Simulation summary

* wurtzite-stannite Cu₂MgSiS₄: DFT (PBE) lattice constant a 7.599 Å, lattice constant b 6.459 Å, lattice constant c 6.214 Å, density 3.351 g/cm³, mean distance to the nearest neighbour 2.233 Å [experiment: a = 7.563, b = 6.448, c = 6.179 Å (single crystal, single-crystal X-ray diffraction, on the paper's own axes), density = 3.392 g/cm³ (orthorhombic, from X-ray cell)]
* orthorhombic AlGa₃N₄ [Amm2], uniaxial strain ε = +2% along [010]: DFT (PBEsol) electron effective mass 0.19 m_e
* rock-salt TiN [Fm-3m], +1.5% biaxial strain in the (001) plane: DFT-LDA volume 9.4 Å³/atom [experiment: unstrained TiN (Fm-3m): volume = 9.51 Å³/atom (diffraction)]
* monoclinic ScMg₄RbAs₄ [P2/m], +3% (001) biaxial strain: DFT (PBEsol) hole mass (harmonic mean over directions) 0.231 m_e, energy relative to the unstrained cell 12.06 meV/atom, mean in-plane stress, positive in tension 2.669 GPa
* orthorhombic barium metaplumbate, uniaxial strain ε = -1.5% along [100]: DFT-LDA (remark: doubtful) hole mass (harmonic mean over directions) 1.536 m_e
* orthorhombic ZrPb₂GeO₆ [Amm2], -1.2% (100) biaxial strain: revPBE volume 14.3 Å³/atom
* orthorhombic VScSi₂ [Pmma], 5 GPa: DFT (PBE) density of states within about 0.2 eV of the Fermi level 0.880 states/eV per atom
* trigonal Pb₃S₂Se [P3̄m1], uniaxial strain ε = -0.75% along [0001]: SevenNet-0 (machine-learned potential) lowest optical phonon at the zone centre (negative if imaginary) 32.83 cm⁻¹
* beta-gallium nitride: GFN1-xTB (tight binding) energy relative to the wurtzite structure -10.87 meV/atom
* tetragonal Al₂CoRh [P4/mmm]: PET-OMat-S (machine-learned potential) volume 12.7 Å³/atom
* AlF3 [Pm-3m], -1.5% uniaxial strain along [001]: DFT (PBEsol) lowest optical phonon at the zone centre (negative if imaginary) 210.1 cm⁻¹, mean electronic relative permittivity 1.915, long-wavelength refractive index (mean over directions) 1.384, birefringence (extraordinary less ordinary index) -0.004 [experiment: unstrained AlF3 (R-3c): refractive index = 1.35 (at 500 nm)]
* W2CrO9 [Cmmm]: DFT (PBE) elastic Debye temperature 604.1 K
* orthorhombic ZnCdO₂ [Pmc2₁]: DFT (PBEsol) (remark: doubtful: it includes the strain energy of another functional's geometry) formation energy -1.21 eV/atom
* tetragonal AgSrSi₃ [I4mm]: DFT (PBE) density 4.646 g/cm³, mean distance to the nearest neighbour 2.696 Å, lattice constant a 4.397 Å, lattice constant c 10.34 Å, mean distance from the Ag site to its 5 nearest neighbours 2.582 Å
* monoclinic PdPt₃Ge₂Si₂ [Pm], biaxially strained by +3% in the (001) plane, cell otherwise fixed: DFT (PBEsol) mean distance to the nearest neighbour 2.472 Å, shortest distance from Ge to its first shell of neighbours 2.505 Å, longest distance from Ge to its first shell of neighbours 3.075 Å
* monoclinic hafnium silicate [P2₁/m]: DFT (PBE) (remark: without LO-TO splitting) highest zone-center phonon 996 cm-1 [experiment: HfSiO4 (I41/amd): highest zone-centre phonon = 1022 cm⁻¹ (powder, Raman spectroscopy)]